First-principles data

Compound	Space group	Case	Theory	Remark	Volume [Å³ per atom]	expt.
monoclinic Mg2CdI6	C2/m, #12	at 8 GPa	r²SCAN+D3(BJ)	-	28	-
rhombohedral Zn2V3MnO8	R-3m, #166	-1.5% biaxial strain in the (0001) plane	MACE-MPA-0 (machine-learned potential)	-	11	-
tetragonal Co8Cu	I4/mmm, #139	-	HSE06	doubtful: it relaxed to a cell whose proportions differ from the given one's by over 8%	12	-
Te2I	C2/m	-	PET-OMat-S+D3(BJ) (machine-learned potential)	-	38	Te2I (Pnma): volume 35.98 Å³/atom (diffraction)